DFT results

HSE06@PBE run on InGaO₃ [R3] finished: theoretical smallest direct gap = 3.411 eV; vs experiment: InGaO3 (β-Ga2O3 type, C2/m): band gap 3.3 eV (approximate)
rev-vdW-DF2 run on Pt2SSeTe2 [Pm], +2% biaxial strain in the (001) plane finished: theoretical band gap = 0.00 eV
GGA-PBE run on TiTaW2 [P-3m1], +1% uniaxial strain along [11-20] finished: density of states within about 0.4 eV of the Fermi level = 0.997 states/eV per atom
GGA-PBEsol run on VAlO₃ [R3̄], (0001) plane strained biaxially by -3% finished: lattice constant a = 4.697 Å, lattice constant c = 13.97 Å, density = 4.701 g/cm³, mean distance to the nearest neighbour = 1.856 Å, shortest distance from V to its first shell of neighbours = 1.967 Å, longest distance from V to its first shell of neighbours = 2.017 Å
HSE run on WFe₂Al [I4/mmm] finished: magnetic moment = 0.00 μB per atom
LDA run on Ni2Si [Fm-3m] finished: volume = 11.8 Å³ per atom; vs experiment: Ni2Si (P63/mmc): volume 10.51 Å³/atom (diffraction)
rSCAN run on SnGeSeTe, two-dimensional (2D) nanosheet finished: theoretical smallest direct gap = 0.836 eV
LDA run on Pt₃PdGeSi₃ [Pm], uniaxial strain ε = +2% along [100] finished: lattice constant a = 5.682 Å, lattice constant b = 3.541 Å, lattice constant c = 5.947 Å, density = 11.78 g/cm³, mean distance to the nearest neighbour = 2.430 Å, shortest distance from Pt to its first shell of neighbours = 2.406 Å
GGA-PBE run on In₂AlAs₂Sb [P3m1] (remark: without LO-TO splitting) finished: highest zone-center phonon = 332 cm⁻¹
MACE-MPA-0 (machine-learned potential) run on Mn3Cu3CdAl5 [P4mm] finished: bulk modulus = 104 GPa
r²SCAN run on VCr₂Ta₃C₆ [P3] (remark: doubtful: it includes the strain energy of another functional's geometry) finished: formation energy = 0.04 eV per atom
GGA-PBEsol run on β-Si₃N₄, uniaxial strain ε = +3.6% along [112̄0] finished: energy relative to the unstrained cell = 13.15 meV/atom, uniaxial stress, positive in tension = 11.43 GPa
GGA-PBE run on TaSbO₅ [I4mm], P = 4.5 GPa finished: change in volume = -3.686 %
GGA-PBEsol run on Hf₃ZrO₈ [P4/mmm] finished: theoretical smallest direct gap = 3.498 eV
GGA-PBE run on SiZrTa₂O₈ [P4̄m2] finished: volume = 10.8 Å³ per atom
PET-OMat-S (machine-learned potential) run on YCrO₃ [R3̄c] finished: volume = 11.5 Å³ per atom
GGA-PBE run on TlGaPAs [R3m] finished: density = 6.039 g/cm³, mean distance to the nearest neighbour = 2.526 Å, lattice constant a = 4.178 Å, lattice constant c = 20.74 Å, mean distance from the Tl site to its 4 nearest neighbours = 2.651 Å
HSE06@PBE run on LiNbO3-type LiTaO₃, +1.6% [0001] uniaxial strain, lateral dimensions fixed finished: theoretical band gap = 5.64 eV; vs experiment: unstrained LiTaO3 (R3c): band gap 4.8 eV (powder, UV-vis diffuse reflectance)
LDA run on CdZn₃F₈ [C2/m] finished: theoretical smallest direct gap = 2.902 eV
LDA run on PbSe, two-dimensional (2D) nanosheet finished: theoretical smallest direct gap = 1.040 eV
PET-OMat-S (machine-learned potential) run on ZrTaTi₂Ge₂Si₆ [C2] finished: lowest optical phonon at the zone centre (negative if imaginary) = 128.5 cm⁻¹
SevenNet-l3i5 (machine-learned potential) run on KLaHf₂Se₆ [P4/mmm] finished: volume = 28.2 Å³ per atom
GGA-PBE run on MoZrS4, sheet finished: work function = 6.11 eV
GGA-PBE run on rock salt CeTe finished: magnetic moment = 0.50 μB per atom
PET-OMat-S (machine-learned potential) run on TiV₂NbO₈ [Pm], uniaxial strain ε = -1.5% along [001] (remark: doubtful: it relaxed to a cell whose proportions differ from the given one's by over 8%) finished: volume = 17.8 Å³ per atom
SevenNet-l3i5 (machine-learned potential) run on PdNi [Pmmn] finished: shear modulus (Hill average) = 65.86 GPa, Young's modulus (Hill average) = 176.5 GPa, Poisson's ratio (Hill average) = 0.340, longitudinal speed of sound in a polycrystal = 5.111 km/s, transverse speed of sound in a polycrystal = 2.518 km/s, elastic Debye temperature = 356.2 K
B3LYP run on Bi₄Sb₂Te₉ [C2/m], uniaxial strain ε = -1.5% along [010] finished: theoretical smallest direct gap = 0.743 eV
rSCAN run on B2 YZn [Pm-3m] finished: density of states within about 0.2 eV of the Fermi level = 0.917 states/eV per atom, mean Fermi velocity = 3.790 10⁵ m/s
HSE06@PBE run on CsNbF₆ [R3̄] finished: theoretical smallest direct gap = 8.319 eV
RPBE run on Mg₂Hf₃O₈ [P6₃mc] (remark: doubtful: it includes the strain energy of another functional's geometry) finished: formation energy = -3.05 eV per atom
GGA-PBEsol run on baddeleyite-type TaNO (remark: doubtful) finished: hole mass (harmonic mean over directions) = 1.206 m_e
GGA-PBE run on cubic SrTiO₃ finished: theoretical band gap = 1.84 eV; vs experiment: band gap 3.2 eV (298 K)